Simulation summary

At the AFQMC on the volume (with the RPA's size correction) level, spinel Cd2GeO4 shows an AFQMC bulk modulus of 179 GPa, a volume from auxiliary-field quantum Monte Carlo of 12.41 Å³/atom and an auxiliary-field quantum Monte Carlo correction to the volume of -0.9 %. Experimentally, Cd2GeO4 (Pnma) has a volume of 13.54 Å³/atom (diffraction).

At the AFQMC on the volume (with the RPA's size correction) level, WTiY2O8 (space group C2, No. 5) shows an AFQMC bulk modulus of 152.8 GPa, a volume from auxiliary-field quantum Monte Carlo of 11.85 Å³/atom and an auxiliary-field quantum Monte Carlo correction to the volume of -1.0 %.

At the AFQMC on the volume (with the RPA's size correction) level, Ti3Ca2O8 (space group C2/m, No. 12) shows an AFQMC bulk modulus of 131.6 GPa, a volume from auxiliary-field quantum Monte Carlo of 12.28 Å³/atom and an auxiliary-field quantum Monte Carlo correction to the volume of -0.1 %.

At the AFQMC on the volume (with the RPA's size correction) level, magnesite (MgCO3) (space group R-3c) shows an AFQMC bulk modulus of 116.3 GPa, a volume from auxiliary-field quantum Monte Carlo of 9.29 Å³/atom and an auxiliary-field quantum Monte Carlo correction to the volume of 0.1 %. In experiments on MgCO3 (R-3c), the bulk modulus is 113.8 GPa (calcite type, 298 K, adiabatic, Hill average of single-crystal stiffnesses, ultrasonic pulse) and the volume is 9.32 Å³/atom (diffraction).

At the AFQMC on the volume (with the RPA's size correction and r2SCAN's curve) level, AlNa2BO4 (space group I-4, No. 82) shows an AFQMC bulk modulus of 113 GPa and a volume from auxiliary-field quantum Monte Carlo of 10.31 Å³/atom.

According to AFQMC on the volume (with the RPA's size correction), YScB2O6 (space group R-3, No. 148) has an AFQMC bulk modulus of 158.1 GPa, a volume from auxiliary-field quantum Monte Carlo of 10.84 Å³/atom and an auxiliary-field quantum Monte Carlo correction to the volume of -0.6 %.

At the AFQMC on the volume (with the RPA's size correction) level, WMg3N4 (space group Pmn2_1, No. 31) shows an AFQMC bulk modulus of 116.9 GPa, a volume from auxiliary-field quantum Monte Carlo of 12.91 Å³/atom and an auxiliary-field quantum Monte Carlo correction to the volume of 0.5 %.

According to AFQMC on the volume (with the RPA's size correction), Sr3SbBr3 (space group Pm-3m, No. 221) has an AFQMC bulk modulus of 27 GPa, a volume from auxiliary-field quantum Monte Carlo of 37.09 Å³/atom and an auxiliary-field quantum Monte Carlo correction to the volume of -2.4 %.

At the AFQMC on the volume (with the RPA's size correction and r2SCAN's curve) level, Y2SrTe4 (space group P2/m, No. 10) shows an AFQMC bulk modulus of 33.2 GPa and a volume from auxiliary-field quantum Monte Carlo of 36.16 Å³/atom.

At the AFQMC on the volume (with the RPA's size correction) level, wurtzite BP (space group P63mc) shows an AFQMC bulk modulus of 170.6 GPa, a volume from auxiliary-field quantum Monte Carlo of 11.66 Å³/atom and an auxiliary-field quantum Monte Carlo correction to the volume of -0.2 %. In the lab, BP (F-43m) shows a bulk modulus of 172 GPa and a volume of 11.77 Å³/atom (diffraction).

According to AFQMC on the volume (with the RPA's size correction and r2SCAN+rVV10's curve), Ga2Te2Se (space group Imm2, No. 44) has an AFQMC bulk modulus of 29.9 GPa and a volume from auxiliary-field quantum Monte Carlo of 29.17 Å³/atom. Experiment gives Ga2Te2Se (defect zincblende, semi-periodic 2D vacancy structures, F-43m) a bulk modulus of 40.5 GPa (powder, 300 K, high-pressure X-ray diffraction in diamond anvil cell).

According to AFQMC on the volume (with the RPA's size correction), Mg2GeSiN4 (space group I-42m, No. 121) has an AFQMC bulk modulus of 185.4 GPa, a volume from auxiliary-field quantum Monte Carlo of 11.10 Å³/atom and an auxiliary-field quantum Monte Carlo correction to the volume of 0.5 %.

At the AFQMC on the volume (with the RPA's size correction) level, MoZrY2O8 (space group I-4, No. 82) shows an AFQMC bulk modulus of 136.7 GPa, a volume from auxiliary-field quantum Monte Carlo of 12.37 Å³/atom and an auxiliary-field quantum Monte Carlo correction to the volume of -0.8 %.

According to AFQMC on the volume (with the RPA's size correction and r2SCAN's curve), IrCaNaH6 (space group F-43m, No. 216) has an AFQMC bulk modulus of 41 GPa and a volume from auxiliary-field quantum Monte Carlo of 10.18 Å³/atom.

At the AFQMC on the volume (with the RPA's size correction) level, AlGaZnO4 (space group Imma, No. 74) shows an AFQMC bulk modulus of 207 GPa, a volume from auxiliary-field quantum Monte Carlo of 9.94 Å³/atom and an auxiliary-field quantum Monte Carlo correction to the volume of 0.7 %.

According to AFQMC on the volume (with the RPA's size correction), BaZnO2 (space group P3121) has an AFQMC bulk modulus of 97.7 GPa, a volume from auxiliary-field quantum Monte Carlo of 16.82 Å³/atom and an auxiliary-field quantum Monte Carlo correction to the volume of 0.2 %. Measurements on it find a volume of 17.00 Å³/atom (diffraction).

At the AFQMC on the volume (with the RPA's size correction) level, cristobalite-type BPO4 (space group I-4, No. 82) shows an AFQMC bulk modulus of 62.7 GPa, a volume from auxiliary-field quantum Monte Carlo of 10.27 Å³/atom and an auxiliary-field quantum Monte Carlo correction to the volume of -2.3 %. When BPO4 (I-4) is measured, the bulk modulus is 56 GPa (powder, high-pressure X-ray diffraction) and the volume is 10.38 Å³/atom (diffraction).

According to AFQMC on the volume (with the RPA's size correction), In2GeS (space group I-42d, No. 122) has an AFQMC bulk modulus of 60.1 GPa, a volume from auxiliary-field quantum Monte Carlo of 27.18 Å³/atom and an auxiliary-field quantum Monte Carlo correction to the volume of -2.2 %.